Task: estimate the DFT (PBEsol) result for Ga<sub>3</sub>AlN<sub>4</sub> [Pm] (-1.5% biaxial strain in the (001) plane).
Answer: a-axis lattice constant 5.066 angstrom, lattice constant b 3.118 angstrom, c-axis lattice parameter 5.534 angstrom, ρ 5.551 g cm⁻³, average nearest-neighbour interatomic distance 1.907 angstrom and min. Ga–1NN distance 1.924 angstrom

Task: estimate the DFT (PBEsol) result for CoCuAl2 [P4/mmm].
Answer: a-axis lattice constant 2.838 angstrom, c-axis lattice parameter 5.979 angstrom, ρ 6.083 g cm⁻³ and average nearest-neighbour interatomic distance 2.477 angstrom

Q: What does DFT (PBE) give for dolomite-type SrB<sub>2</sub>SnO<sub>6</sub> [R-3] (+2% biaxial strain in the (0001) plane)?
A: The a-axis lattice constant is 5.100 angstrom, the c-axis lattice parameter is 16.71 angstrom, the ρ is 4.287 g cm⁻³, the average nearest-neighbour interatomic distance is 1.584 angstrom, the min. O–1NN distance is 1.393 angstrom and the longest O–X distance (X = first-shell neighbor) is 1.393 angstrom.
Experimentally, unstrained SrB2SnO6 (R-3) has a = 4.941, c = 16.768 Å (diffraction).

Q: What does DFT (PBE) give for L21 Fe<sub>2</sub>CoGa [Fm-3m]?
A: The a-axis lattice constant is 5.765 angstrom, the ρ is 8.333 g cm⁻³ and the average nearest-neighbour interatomic distance is 2.496 angstrom.
Experimentally, it has a = 5.767 Å (diffraction).

Q: What does DFT (PBE) give for Ge<sub>2</sub>N<sub>2</sub>O [Cmc2<sub>1</sub>] (+2% biaxial strain in the (100) plane)?
A: The a-axis lattice constant is 9.349 angstrom, the lattice constant b is 5.956 angstrom, the c-axis lattice parameter is 5.282 angstrom, the ρ is 4.274 g cm⁻³, the average nearest-neighbour interatomic distance is 1.810 angstrom and the min. Ge–1NN distance is 1.781 angstrom.
Measurements on Ge2N2O (Cmc21) find a = 9.312, b = 5.755, c = 5.105 Å (diffraction, on the paper's own axes).

Task: estimate the DFT (PBE) result for Ga<sub>2</sub>Al<sub>2</sub>N<sub>3</sub>P [P3m1].
Answer: a-axis lattice constant 3.319 angstrom, c-axis lattice parameter 11.05 angstrom, ρ 4.198 g cm⁻³ and average nearest-neighbour interatomic distance 1.999 angstrom

Task: estimate the DFT (PBE) result for zinc silicon nitride [R-3m] (-1% biaxial strain in the (0001) plane).
Answer: a-axis lattice constant 2.815 angstrom, c-axis lattice parameter 15.15 angstrom, ρ 5.821 g cm⁻³, average nearest-neighbour interatomic distance 1.992 angstrom, min. Si–1NN distance 1.916 angstrom and longest Si–X distance (X = first-shell neighbor) 1.916 angstrom

Q: What does DFT (PBE) give for Cu<sub>2</sub>Ni<sub>3</sub>Sn<sub>2</sub> [Cm] (+1.2% biaxial strain in the (100) plane)?
A: The a-axis lattice constant is 10.81 angstrom, the lattice constant b is 4.014 angstrom, the c-axis lattice parameter is 5.339 angstrom, the ρ is 8.285 g cm⁻³, the average nearest-neighbour interatomic distance is 2.427 angstrom and the min. Sn–1NN distance is 2.538 angstrom.

Q: What does DFT (PBE) give for Al<sub>2</sub>B<sub>2</sub>N<sub>3</sub>Sb [Amm2]?
A: The a-axis lattice constant is 2.917 angstrom, the lattice constant b is 7.771 angstrom, the c-axis lattice parameter is 10.34 angstrom, the ρ is 3.393 g cm⁻³ and the average nearest-neighbour interatomic distance is 1.671 angstrom.

Task: estimate the DFT (PBEsol) result for scheelite-type RbTcO4 [I41/a].
Answer: a-axis lattice constant 5.821 angstrom, c-axis lattice parameter 13.10 angstrom, ρ 3.703 g cm⁻³ and average nearest-neighbour interatomic distance 1.912 angstrom
Measurements on it find a = 5.762, c = 13.543 Å.

Task: estimate the DFT (PBEsol) result for TaNbO5 [P2/m] (-0.75% biaxial strain in the (001) plane).
Answer: a-axis lattice constant 6.742 angstrom, lattice constant b 3.826 angstrom, c-axis lattice parameter 7.693 angstrom, ρ 6.132 g cm⁻³, average nearest-neighbour interatomic distance 1.916 angstrom and min. O–1NN distance 1.860 angstrom

Q: What does DFT (PBE) give for Ru<sub>2</sub>IrCuAl<sub>4</sub> [Pmmm] (+2.25% biaxial strain in the (100) plane)?
A: The a-axis lattice constant is 2.995 angstrom, the lattice constant b is 4.305 angstrom, the c-axis lattice parameter is 8.632 angstrom, the ρ is 8.442 g cm⁻³, the average nearest-neighbour interatomic distance is 2.597 angstrom and the min. Cu–1NN distance is 2.622 angstrom.

Q: What does DFT (r2SCAN) give for lithium niobate-type zinc metagermanate?
A: The a-axis lattice constant is 5.026 angstrom, the c-axis lattice parameter is 13.06 angstrom, the ρ is 6.484 g cm⁻³, the average nearest-neighbour interatomic distance is 1.897 angstrom and the shortest distance between zinc and a neighbouring atom is 1.977 angstrom.

Task: estimate the DFT (PBE) result for Cu6InSn [P4/mmm] (+0.5% biaxial strain in the (001) plane).
Answer: a-axis lattice constant 3.889 angstrom, c-axis lattice parameter 7.725 angstrom, ρ 8.739 g cm⁻³, average nearest-neighbour interatomic distance 2.739 angstrom, min. Sn–1NN distance 2.738 angstrom and longest Sn–X distance (X = first-shell neighbor) 2.750 angstrom

Q: What does DFT (PBEsol) give for strontium tin oxide [Imma] (-1.5% biaxial strain in the (001) plane)?
A: The a-axis lattice constant is 5.632 angstrom, the lattice constant b is 7.935 angstrom, the c-axis lattice parameter is 5.833 angstrom, the ρ is 6.481 g cm⁻³, the average nearest-neighbour interatomic distance is 2.135 angstrom and the min. Sr–1NN distance is 2.473 angstrom.
As measured, unstrained SrSnO3 (orthorhombic, Pnma) has a density of 6.56 g/cm³ (powder, X-ray density).

Task: estimate the DFT (PBE) result for WFe<sub>22</sub>B<sub>6</sub> [F-43m].
Answer: a-axis lattice constant 10.59 angstrom

Task: estimate the DFT (PBE) result for Na2Se [P63/mmc] (at 0.5 GPa).
Answer: a-axis lattice constant 4.861 angstrom, c-axis lattice parameter 6.734 angstrom, ρ 3.011 g cm⁻³ and average nearest-neighbour interatomic distance 2.962 angstrom
Measurements on Na2Se (CaF2 type, Fm-3m) at ambient pressure find a density of 2.58 g/cm³.

Q: What does DFT (PBEsol) give for orthorhombic perovskite magnesium metagermanate (-0.5% biaxial strain in the (001) plane)?
A: The a-axis lattice constant is 5.117 angstrom, the lattice constant b is 7.214 angstrom, the c-axis lattice parameter is 4.980 angstrom, the ρ is 5.236 g cm⁻³, the average nearest-neighbour interatomic distance is 1.922 angstrom and the min. Mg–1NN distance is 2.036 angstrom.
When unstrained MgGeO3 (ilmenite, R-3) is measured, the density is 4.97 g/cm³.

Task: estimate the DFT (PBEsol) result for SnGe<sub>3</sub>S<sub>4</sub> [Pm] (-1% uniaxial strain along [100]).
Answer: a-axis lattice constant 3.864 angstrom, lattice constant b 7.736 angstrom, c-axis lattice parameter 5.509 angstrom, ρ 4.689 g cm⁻³, average nearest-neighbour interatomic distance 2.557 angstrom and min. Ge–1NN distance 2.495 angstrom

Task: estimate the DFT (PBEsol) result for Hf<sub>3</sub>V<sub>3</sub>Al<sub>6</sub>C<sub>10</sub> [P-3m1].
Answer: a-axis lattice constant 3.263 angstrom, c-axis lattice parameter 25.96 angstrom, ρ 6.729 g cm⁻³ and average nearest-neighbour interatomic distance 2.067 angstrom

Q: What does DFT (PBE) give for ZrTa<sub>2</sub>Si<sub>2</sub>Ge [Cmmm] (at 15 GPa)?
A: The a-axis lattice constant is 3.600 angstrom, the lattice constant b is 4.574 angstrom, the c-axis lattice parameter is 11.34 angstrom, the ρ is 10.35 g cm⁻³, the average nearest-neighbour interatomic distance is 2.581 angstrom and the mean distance between the tantalum site and the 12 closest atoms is 2.819 angstrom.

Task: estimate the DFT (PBEsol) result for InPS<sub>4</sub> [I-4] (+3% uniaxial strain along [001]).
Answer: a-axis lattice constant 5.564 angstrom, c-axis lattice parameter 9.226 angstrom, ρ 3.187 g cm⁻³, average nearest-neighbour interatomic distance 2.129 angstrom, min. P–1NN distance 2.057 angstrom and longest P–X distance (X = first-shell neighbor) 2.057 angstrom
As measured, unstrained InPS4 (tetragonal, I-4) has a = 5.6 Å and a density of 3.177 g/cm³ (calculated from X-ray cell).

Q: What does DFT (PBEsol) give for Ba<sub>3</sub>ZrTi<sub>2</sub>O<sub>9</sub> [P4mm] (+2.25% biaxial strain in the (001) plane)?
A: The a-axis lattice constant is 4.144 angstrom, the c-axis lattice parameter is 11.94 angstrom, the ρ is 6.018 g cm⁻³, the average nearest-neighbour interatomic distance is 2.173 angstrom, the min. O–1NN distance is 1.914 angstrom and the longest O–X distance (X = first-shell neighbor) is 2.112 angstrom.

Q: What does DFT (PBE) give for PbTiNAs [P3m1]?
A: The a-axis lattice constant is 3.287 angstrom, the c-axis lattice parameter is 8.535 angstrom, the ρ is 7.152 g cm⁻³ and the average nearest-neighbour interatomic distance is 2.327 angstrom.

Q: What does PBE+D3(BJ) give for 4H-tin(IV) selenide (-1.5% biaxial strain in the (0001) plane)?
A: The a-axis lattice constant is 3.781 angstrom, the c-axis lattice parameter is 12.19 angstrom, the ρ is 6.089 g cm⁻³, the average nearest-neighbour interatomic distance is 2.716 angstrom, the min. Se–1NN distance is 2.715 angstrom and the longest Se–X distance (X = first-shell neighbor) is 2.718 angstrom.
Experimentally, unstrained SnSe2 (trigonal, P-3m1) has a density of 6.01 g/cm³.

Q: What does DFT (PBEsol) give for TaNb3N4 [Pmm2] (-1.5% biaxial strain in the (001) plane)?
A: The a-axis lattice constant is 2.911 angstrom, the lattice constant b is 5.435 angstrom, the c-axis lattice parameter is 5.168 angstrom, the ρ is 10.47 g cm⁻³, the average nearest-neighbour interatomic distance is 2.171 angstrom and the min. Nb–1NN distance is 2.170 angstrom.

Task: estimate the r2SCAN+D3(BJ) result for Mo3SnS8 [P-6m2] (+1% biaxial strain in the (0001) plane).
Answer: a-axis lattice constant 3.307 angstrom, c-axis lattice parameter 24.40 angstrom, ρ 4.765 g cm⁻³, average nearest-neighbour interatomic distance 2.455 angstrom, min. Sn–1NN distance 2.515 angstrom and longest Sn–X distance (X = first-shell neighbor) 2.515 angstrom

Task: estimate the DFT (r2SCAN) result for Ca<sub>2</sub>Cr<sub>2</sub>O<sub>5</sub> [Pbam] (+2% biaxial strain in the (001) plane) (remark: not the ground state).
Answer: a-axis lattice constant 5.456 angstrom, lattice constant b 10.23 angstrom, c-axis lattice parameter 3.848 angstrom, ρ 4.085 g cm⁻³, average nearest-neighbour interatomic distance 2.016 angstrom and min. O–1NN distance 1.878 angstrom

Q: What does DFT (PBEsol) give for GaAlP<sub>2</sub> [Pmn2<sub>1</sub>] (-1.5% biaxial strain in the (001) plane)?
A: The a-axis lattice constant is 3.800 angstrom, the lattice constant b is 7.599 angstrom, the c-axis lattice parameter is 5.530 angstrom, the ρ is 3.300 g cm⁻³, the average nearest-neighbour interatomic distance is 2.347 angstrom and the min. Al–1NN distance is 2.352 angstrom.

Q: What does DFT (PBE) give for TiCo<sub>6</sub>Ge<sub>3</sub>Si<sub>3</sub> [P3m1]?
A: The a-axis lattice constant is 4.952 angstrom, the c-axis lattice parameter is 7.574 angstrom, the ρ is 7.264 g cm⁻³, the average nearest-neighbour interatomic distance is 2.392 angstrom, the min. Si–1NN distance is 2.353 angstrom and the longest Si–X distance (X = first-shell neighbor) is 2.549 angstrom.

Q: What does DFT (PBE) give for Na2TaNbO6 [P4/mmm] (-2% biaxial strain in the (001) plane)?
A: The a-axis lattice constant is 3.896 angstrom, the c-axis lattice parameter is 8.006 angstrom, the ρ is 5.683 g cm⁻³, the average nearest-neighbour interatomic distance is 2.119 angstrom, the min. Ta–1NN distance is 1.948 angstrom and the longest Ta–X distance (X = first-shell neighbor) is 2.008 angstrom.

Q: What does DFT (PBEsol) give for 21R-carborundum (+1% biaxial strain in the (0001) plane)?
A: The a-axis lattice constant is 3.112 angstrom, the c-axis lattice parameter is 52.78 angstrom, the ρ is 3.159 g cm⁻³, the average nearest-neighbour interatomic distance is 1.893 angstrom, the min. Si–1NN distance is 1.891 angstrom and the longest Si–X distance (X = first-shell neighbor) is 1.902 angstrom.
In experiments on unstrained SiC (21R (ccchcch stacking), R3m), a = 3.073, c = 52.78 Å (hexagonal axes). In experiments on unstrained SiC (4H, P63mc), the density is 3.21 g/cm³.